When FeNi2Cu [P4/mmm] is calculated with DFT (PBEsol), the net magnetization is 0.85 μB/atom.
We ran r²SCAN+D3(BJ) on NaH2N [P-421m] (-0.5% biaxial strain in the (001) plane) (remark: without LO-TO splitting) and found that its highest phonon wavenumber at q = 0 (without LO–TO splitting) is 3391 cm-1. In experiments on unstrained NaH2N (Fddd), the highest zone-centre phonon is 3258 cm⁻¹ (powder, 295 K, Raman spectroscopy).
When Ti4IrZn [P4/mmm] is calculated with r²SCAN+SOC, the enthalpy of formation is -0.48 eV atom⁻¹.
When V5Al [P4/mmm] is calculated with hybrid DFT (HSE06), the density of states within about 0.2 eV of the Fermi energy is 0.571 states/eV per atom.
When LaSn2Ge2 [P-3m1] is calculated with DFT (PBEsol), the phonon-limited basal-plane resistivity at 300 K is 48.84 micro-ohm cm, the c-axis ρe-ph at 300 K is 62.89 micro-ohm cm, the electron-phonon coupling strength λ is 1.094 and the conduction-electron mean free path at 300 K is 2.759 nm.
We ran DFT (r2SCAN) on Ti2NiPd2 [Cm] (remark: doubtful: it relaxed to a cell whose proportions differ from the given one's by over 8%) and found that its enthalpy of formation is -0.49 eV atom⁻¹.
When ramsdellite-type TiO2 (+2.4% biaxial strain in the (100) plane) is calculated with DFT (PBEsol), the mean atomic volume is 11.6 Å^3/atom. As measured, unstrained TiO2 (Pnma) has a volume of 11.43 Å³/atom (diffraction).
When β-MoB [Cmcm] (+1.6% biaxial strain in the (001) plane) is calculated with DFT (PBEsol), the mean atomic volume is 10.4 Å^3/atom. When unstrained MoB (I41/amd) is measured, the volume is 10.23 Å³/atom (diffraction).
When FePd2Cu [P4/mmm] is calculated with DFT (r2SCAN) (remark: without LO-TO splitting), the highest phonon wavenumber at q = 0 (without LO–TO splitting) is 253 cm-1.
When BaPtSnGe2 [I4mm] is calculated with MACE-MPA-0 (machine-learned potential), the lowest zone-center optical phonon frequency (negative if imaginary) is 61.50 cm-1.
We ran optPBE-vdW on Li4CuAsBrCl [Imm2] and found that its mean atomic volume is 22.5 Å^3/atom.
We ran DFT (LDA) on Hf2N [I41/amd] (remark: doubtful: it includes the strain energy of another functional's geometry) and found that its energy relative to the P-3m1 phase is -6.80 meV per atom.